DFT results

Ge5SiN8 [I-4, no. 82], -3% biaxial strain in the (001) plane; GGA-PBE; volume: 11.0 Å3/atom
WO3 [Cmcm, no. 63], +2.4% biaxial strain in the (010) plane; vdW-DF-cx; volume: 14.4 Å3/atom; vs expt.: unstrained WO3 (P21/c): volume = 13.24 Å³/atom (diffraction)
orthorhombic Ba2LaCu3O7, -1% uniaxial strain along [001]; GGA-PBE; volume: 14.2 Å3/atom
rock-salt VC, at 10 GPa; GFN1-xTB (tight binding); volume: 8.4 Å3/atom; vs expt.: VC (Fm-3m) at ambient pressure: volume = 9.14 Å³/atom (diffraction)
Sc2InN3 [Immm, no. 71], at 2 GPa; PET-MAD-S 1.6 (machine-learned potential); volume: 11.6 Å3/atom
MgLiSn [F-43m, no. 216]; r²SCAN; volume: 21.8 Å3/atom
SnCdO2 [Cm, no. 8], -1.5% biaxial strain in the (010) plane; rev-vdW-DF2; volume: 15.3 Å3/atom
zincblende MgSe; GGA-PBE; volume: 27.0 Å3/atom
M'-YTaO4 [P2/c], +1% uniaxial strain along [010]; PET-OMAD-S (machine-learned potential); volume: 12.2 Å3/atom; vs expt.: unstrained YTaO4 (P2/c): volume = 12.21 Å³/atom (diffraction)
rock-salt SrSe, +3% biaxial strain in the (001) plane; PET-MAD-S 1.6 (machine-learned potential); volume: 32.4 Å3/atom; vs expt.: unstrained SrSe (Fm-3m): volume = 30.23 Å³/atom (diffraction)
WTaGeSi3 [Cm, no. 8]; GGA-PBEsol; volume: 14.3 Å3/atom
GaAl7As4Sb4 [Cm, no. 8], +1.5% biaxial strain in the (100) plane; GGA-PBEsol; volume: 26.5 Å3/atom
AuAg3In4 [P3m1, no. 156], +2.4% uniaxial strain along [0001]; GGA-PBEsol; volume: 20.3 Å3/atom
PtMg2 [Fm-3m, no. 225]; MACE-MPA-0 (machine-learned potential); volume: 20.4 Å3/atom
ZrGe3Si2N8 [Pm, no. 6]; GGA-PBE; volume: 12.8 Å3/atom
WMo [Cmmm, no. 65]; rVV10; volume: 16.3 Å3/atom